| formula | symmetry | method | volume [Å³/atom] | lab value |
|---|---|---|---|---|
| monoclinic In₂SbGa₆Al₃P₁₂ | C2 | PET-OMAD-S (machine-learned potential) | 21.6 | - |
| zinc blende CdTe | - | Stillinger-Weber (force field) | 34.4 | volume 34.01 Å³/atom (diffraction) |
| tetragonal niobium phosphide (NbP) | I4₁md | DFT-PBEsol | 15.6 | - |
| tetragonal aluminum niobium oxide (AlNbO₄) | I4̄m2 | DFT-r2SCAN | 11.4 | - |
| monoclinic MoSTe | Cm | PET-MAD-S 1.6+D3(BJ) (machine-learned potential) | 21.8 | - |
| FeCo4 | I4/mmm | DFT-PBEsol | 10.5 | - |
| ilmenite-type NbLiO₃ | - | SevenNet-0+D3(BJ) (machine-learned potential) | 11.2 | volume 11.26 Å³/atom (diffraction) |
| HfNbN2 | C2/m | PET-MAD-S 1.6 (machine-learned potential) | 11.1 | - |
| Si5CGe4 | R3m | MACE-MPA-0 (machine-learned potential) | 19.6 | - |
| trigonal ordered Ga₀.₅Al₀.₅P | P3m1 | DFT-PBEsol | 20.3 | - |
| tetragonal rubidium palladium platinum chloride (Rb₄PdPtCl₈) | I4/mmm | PET-MAD-S 1.6 (machine-learned potential) | 32.2 | - |
| hexagonal intermetallic LiRh | P6̄m2 | MACE-MPA-0 (machine-learned potential) | 13.4 | - |
| tetragonal SiO₂ | I4̄ | DFT (LDA) | 15.7 | SiO2 (P3221): volume 12.56 Å³/atom (diffraction) |
| orthorhombic Al₄NiPtIrRu | Pmmm | PET-OMat-S (machine-learned potential) | 13.4 | - |
| orthorhombic ordered HgSe₀.₂₅Te₀.₇₅ | Pmm2 | PET-OMat-S (machine-learned potential) | 35.3 | - |
| cubic SnSrO₃ | Pm3̄m | PET-OMAD-S+D3(BJ) (machine-learned potential) | 13.1 | SnSrO3 (Pnma): volume 13.07 Å³/atom (diffraction) |